Computed values

According to HSE06 hybrid DFT, ilmenite-type CuVO3 (R-3) has a cell length a of 4.934 Å, a cell length c of 14.52 Å, a ρ_calc of 5.288 g/cc, an average nearest-neighbor distance ⟨d_NN⟩ of 1.798 Å and an average distance between Cu and its 6 nearest neighbours of 2.209 Å.

At the DFT (PBEsol) level, MnFe7N2 (I4/mmm) (remark: not the ground state) shows a density of states N(E) averaged over approximately E_F ± 0.2 eV of 1.229 states/eV per atom, a spin polarization around the Fermi energy of -31.72 % and a maximum local spin moment of 2.990 μ_B.

At the HSE06 hybrid DFT level, BaSr2Tl3S3Cl3 (Cm) (-2% (001) biaxial strain) shows a calculated lowest direct band-gap energy E_dir of 3.607 eV.

According to WC, TaMo5 (P2/m) (+2% strain applied along the [100] axis) has a density of states N(E) averaged over approximately E_F ± 0.2 eV of 0.513 states/eV per atom, an E_strain of 5.594 meV/atom and a uniaxial stress (tension positive) of 5.529 GPa.

According to r2SCAN meta-GGA, HgIn4Sb4S (R3m) has a lowest zone-center optical phonon frequency (negative if imaginary) of 10.83 1/cm.

According to DFT-LDA, ScInSb2Te6 (R3m) has an atomic volume of 30.2 Å³ per atom.

At the r²SCAN+D3(BJ) level, InAl5As3P3 (P3m1) (remark: doubtful: it includes the strain energy of another functional's geometry) shows a formation enthalpy of -0.60 eV per atom.

At the rVV10 level, monoclinic Ba2BiSbO6 (uniaxial strain ∥ [100]: +3%, transverse dimensions constant) shows an E_strain of 8.435 meV/atom and a uniaxial stress (tension positive) of 5.557 GPa.

According to HSE06 hybrid DFT, Sc2MoAl2Ga (C2/m) ([010], [100] shear strain component = +3.6%) has a lowest zone-center optical phonon frequency (negative if imaginary) of 128.5 1/cm.

According to DFT (PBEsol), Ru2Pt (P-6m2) has a lowest zone-center optical phonon frequency (negative if imaginary) of 66.36 1/cm.

At the PET-MAD-S 1.6 (machine-learned potential) level, InGa2NPAs (P1) shows a formation enthalpy of -0.27 eV per atom.

At the PET-OMat-S (machine-learned potential) level, BaPdCuAl (R3m) shows a Hill-averaged shear modulus G_H of 11.44 GPa, a Young's modulus (Voigt–Reuss–Hill average) of 31.92 GPa, a second-order elastic constant C11 of 109.8 GPa, a second-order elastic constant C12 of 53.57 GPa, a second-order elastic constant C13 of 19.27 GPa and a second-order elastic constant C33 of 74.10 GPa.

At the HSE06 hybrid DFT level, FeRuRhGe (F-43m) (remark: without LO-TO splitting) shows a highest phonon wavenumber at q = 0 (without LO–TO splitting) of 241 1/cm.

According to DFT (PBEsol), Be2ZnSe3 (Cc) (+1.2% (001) biaxial strain) has an E_strain of 2.744 meV/atom and a mean in-plane stress (negative in compression) of 1.939 GPa.

At the r²SCAN0 level, InGaAl4N6 (P3m1) shows a calculated band gap of 3.53 eV.

At the DFT-LDA level, Ca3AlAsO3 (P63/mmc) shows an electron effective mass of 0.16 m_0.

At the DFT (PBEsol) level, YMgPd6 (P4/mmm) shows a density of states N(E) averaged over approximately E_F ± 0.2 eV of 0.926 states/eV per atom, a Hill-averaged shear modulus G_H of 51.19 GPa, a Young's modulus (Voigt–Reuss–Hill average) of 137.7 GPa, a second-order elastic constant C11 of 186.4 GPa, a second-order elastic constant C12 of 124.7 GPa and a second-order elastic constant C13 of 131.2 GPa.

According to r2SCAN meta-GGA, YZn2Al2 (I4/mmm) has a basal-plane resistivity due to electron-phonon scattering at 300 K of 10.15 μΩ-cm, a ρ_c (phonon-limited, 300 K) of 19.82 μΩ-cm, a total EPC strength λ of 0.251 and an electron MFP at 300 K of 15.84 nm.

According to SG4, Zr8AgAuGa2 (P422) has a density of states N(E) averaged over approximately E_F ± 0.4 eV of 1.152 states/eV per atom and an enthalpy of mixing ΔH_mix from the I422 end members Zr4AgGa and Zr4AuGa of 0.855 meV/atom.

According to DD-RSH-CAM, Mg2PN3 (Cmc21) ((100) in-plane biaxial strain of +2%, no out-of-plane cell relaxation) has a calculated band gap of 5.69 eV. Measurements on unstrained Mg2PN3 (Cmc21) find a band gap of 5.0 eV (powder, diffuse reflectance).

At the DFT (PBEsol) level, InGaZnO4 (R3m) (-0.75% strain applied along the [1-100] axis) (remark: doubtful) shows a low-frequency dielectric constant of 11.5.

At the HSE06+D3(BJ) level, Hf2ZrSeTe5 (P3m1) shows a formation enthalpy of -1.10 eV per atom.

According to MS2, YIr2B2C (I4/mmm) has an atomic volume of 12.4 Å³ per atom.

According to DD-r²SCANH+SOC, AsF4 (P1) (pressurized to 6 GPa) has a calculated band gap of 8.30 eV.